- MoCo₂Si (Fm3̄m), at the lattice parameters of CrCo₂Si: r2SCAN calculated E_g 0.00 eV
- K₆Si₂O₇ (P2₁/c), P = 4 GPa: r2SCAN lattice parameter a 6.272 Å, b-axis lattice constant 8.728 Å, unit-cell parameter c 10.55 Å, density ρ 2.823 g/cm^3, average nearest-neighbor distance 2.022 Å, shortest K–X distance (X in the first shell) 2.558 Å
- CaHoPd₂ (Fm3̄m), under biaxial strain of +1.5% in the (001) plane: PBE (remark: not the ground state) Fermi velocity averaged over the Fermi surface 0.393 10⁵ m/s, spin polarization near E_F -95.34 %, largest local spin magnetic moment μ_spin 3.592 μB
- fcc Y (Fm-3m): PBE single-crystal elastic constant C44 31.30 GPa
- rhombohedral LaAlO3 (R-3c), +2.25% uniaxial strain along [11-20]: PBEsol (remark: doubtful) hole conductivity effective mass (directional harmonic mean) 1.047 m₀
- Mo6IrPt (Pm-3): TPSS D(E) averaged from about 0.2 eV below to about 0.2 eV above E_F 1.194 states/eV per atom
- MnNbP₂ (P3̄m1): PBE density ρ 6.030 g/cm^3, average nearest-neighbor distance 2.395 Å, lattice parameter a 3.317 Å, unit-cell parameter c 6.064 Å, average Nb-site bond length (6 nearest neighbors) 2.547 Å
- Y3TiO6 (P-62m), +1.5% biaxial strain in the (0001) plane: r2SCAN lattice parameter a 6.931 Å, unit-cell parameter c 4.189 Å, density ρ 3.912 g/cm^3, average nearest-neighbor distance 2.067 Å, shortest Ti–X distance (X in the first shell) 1.900 Å, maximum first-shell Ti–neighbour separation r_max 2.094 Å
- calcium metaniobate (P4₂/mnm), under biaxial strain of -2.4% in the (001) plane: r2SCAN volume per atom 12.2 Å3/atom [experiment: unstrained CaNb2O6 (Pbcn): volume = 12.41 Å³/atom (diffraction)]
- zirconium orthosilicate (P2/c): PBE0@PBE calculated E_g 6.22 eV [experiment: ZrSiO4 (amorphous): band gap = 6.0 eV]
- RbGeBrI₂ (Cm), +2.4% [001] uniaxial strain: PBE calculated E_g 1.50 eV
- Hf₂TiMoN₄ (R3m), under biaxial strain of +2.25% in the (112̄0) plane: PET-OMAD-S (machine-learned potential) ΔE vs. the undeformed cell 12.56 meV per atom, average of the two in-plane principal stresses (tension taken as positive) 8.501 GPa
- TiMoS₂Se₂ (P3m1): PBE+D3(BJ) N(E_F) 0.202 states/eV per atom
- L11 PtCu, under biaxial strain of -1% in the (0001) plane: PET-MAD-S 1.6 (machine-learned potential) volume per atom 13.5 Å3/atom
- Bi₄O₄TeSe (Cmmm): PBEsol volume per atom 19.1 Å3/atom
- Cu2Mn2AsSb (P4mm): PBE net spin moment 0.03 Bohr magnetons per atom